PBEsol0 predicts that TaN in I41md (-0.5% biaxial strain in the (110) plane) has a theoretical Eg of 1.5 eV. Experimentally, unstrained TaN (ε, hexagonal B35) has a band gap of 0 eV (a metal, no gap). PBE+D3 predicts that Mg₃N₂O₈ in P2₁/c, monoclinic (uniaxial strain ε = +1% along [001]) has a theoretical Eg of 4.9 eV. r2SCAN predicts that TaCrMo2N4 in P-6m2 has a theoretical Eg of 0.0 eV. PBEsol gives NbW2C2N in P3m1 a theoretical Eg of 0.0 eV. LDA predicts that In₄P₃N in P4̄3m, cubic has a theoretical Eg of 0.0 eV. PW91 gives lanthanum lutetium oxide (LaLuO₃) in R3̄c, rhombohedral a theoretical Eg of 3.8 eV. Measurements on LaLuO3 (Pnma) find an optical gap of 5.6 eV (at an unstated temperature, on a single crystal). PBE predicts that Ag3CuI4 in R-3m has a theoretical Eg of 0.3 eV. PBE+D3(BJ) predicts that Al₂SeS in P6̄m2, hexagonal has a theoretical Eg of 1.3 eV.